Calculated properties

Crystal & Space group & Method & Result & measured \\
\hline
BaZnMnF₆ & P312 & r²SCAN+U & C11 94.2 GPa; C12 57.4 GPa; C13 49.1 GPa; C33 73.4 GPa; C44 29.7 GPa; C15 11.5 GPa & - \\
Fe₃CoGa & Cm & DFT-r2SCAN & C11 336 GPa; C12 95.1 GPa; C13 76.1 GPa; C22 303 GPa; C23 95.8 GPa; C33 309 GPa & - \\
Ag3ZnF7 & Cm & DFT-r2SCAN & C44 21.3 GPa; C55 17.0 GPa; C66 20.8 GPa; C15 14.3 GPa; C25 -7.1 GPa; C35 2.6 GPa & - \\
2H-molybdenum(IV) selenide & - & r²SCAN+rVV10 & C11 185 GPa; C12 46.0 GPa; C13 11.4 GPa; C33 48.0 GPa; C44 15.5 GPa & C11 = 191 GPa (single crystal, micro-Brillouin light scattering), C12 = 49 GPa (single crystal, micro-Brillouin light scattering), C33 = 54.9 GPa (femtosecond pump-probe), C44 = 18.8 GPa (single crystal, micro-Brillouin light scattering) \\